* CuBC4N4 (space group P-43m, #215), Mn on the Cu site (Mn_Cu), 1 out of 4: HSE06 (remark: doubtful: it includes the strain energy of another functional's geometry) substitution energy 0.34 eV
* Ti3ZnCN (space group P-3m1, #164), Se on the C site (Se_C), 1 out of 8: PBEsol DOS near E_F (about ±0.4 eV) 0.466 states/eV per atom
* CsMg2Cd2As3 (space group P4mm, #99): AM05 theoretical largest gap near E_F 0.992 eV, theoretical gap between the highest occupied and lowest unoccupied levels 0.992 eV
* CoNi2InSb (space group P-6m2, #187), neutral vacant Sb site (Va_Sb), 30-atom simulation cell: PBEsol+DMFT max. long-lived d moment (PM state) 1.138 Bohr magnetons, largest equal-time local magnetic moment of any d shell 1.705 Bohr magnetons
* MgLa3AlS7 (space group P63), As substituting for S (site 3 of 3), 1 in 14: PBEsol (remark: doubtful) net magnetic moment of the simulation cell (spin only) 0.500 Bohr magnetons, highest spin moment of any atom 0.166 Bohr magnetons
* ordered HfS1.75Se0.25 (space group Cm, #8), 2D sheet, 2 layers thick: rVV10 cleaving energy 0.39 J m-2
* Fe3Pt2, (001)-oriented film, approximately 9 Å thick, {100} in cubic notation, with cobalt replacing the outermost iron: PBEsol total magnetic moment per atom 1.52 Bohr magnetons per atom
* Ag2CdGeS4 (space group Pna21), Ga substituting for Cd, 1 in 4: SOGGA theoretical largest gap near E_F 0.569 eV, theoretical gap between the highest occupied and lowest unoccupied levels 0.000 eV; vs experiment: undoped Ag2CdGeS4 (Pna21): band gap = 2.32 eV (UV/vis/NIR diffuse reflectance)
* VTlF2 (11-20) (space group R-3m, #166), film thickness 8.2 Å: HSE06 theoretical energy band gap 0.00 eV
* YHf2N3 (space group C2/m, #12), C on the N site (C_N) (site 1 of 2), 1 out of 15: PBEsol DOS near E_F (about ±0.4 eV) 0.225 states/eV per atom
* CrB2 (11-20) (space group R-3m, #166), film thickness 5.8 Å: r²SCAN+SOC DOS near E_F (about ±0.2 eV) 0.378 states/eV per atom, highest spin moment of any atom 1.617 Bohr magnetons, magnitude of the largest atomic orbital magnetic moment 0.002 Bohr magnetons
* NbS (space group P3m1, #156), Li on the Nb site (Li_Nb), 1 out of 18: r2SCAN DOS near E_F (about ±0.4 eV) 0.541 states/eV per atom